Benchmark for KCo2S2 (I4/mmm)

### Lattice constant a
| source | value | notes |
|---|---|---|
| r2SCAN | 3.672 Å | calculated |
| experiment | 3.729 Å | powder, Rietveld refinement |

### Lattice constant c
| source | value | notes |
|---|---|---|
| r2SCAN | 13.69 Å | calculated |
| experiment | 13.063 Å | powder, Rietveld refinement |